Q: What does HSE give for Co at the Si position (Co$_{\mathrm{Si}}$) in Cu$_2$SiS$_3$ (Cmc2$_1$) (16.7% Co) (remark: doubtful: the k-mesh, or the interpolation on it, may be too coarse)?
A: The calculated largest energy gap near the Fermi level is 1.511 eV and the total magnetic moment per cell is 1 μB.
When undoped Cu2SiS3 (Cc) is measured, the band gap is 2.56 eV (powder).

Q: What does HSE give for S at the O position (S$_{\mathrm{O}}$) (4-fold site) in perovskite LaScO$_3$ (1 in 24)?
A: The calculated largest energy gap near the Fermi level is 5.333 eV and the calculated energy gap between occupied and unoccupied states is 5.333 eV.
As measured, undoped LaScO3 (Pnma) has a band gap of 6.0 eV (onset of optical conductivity).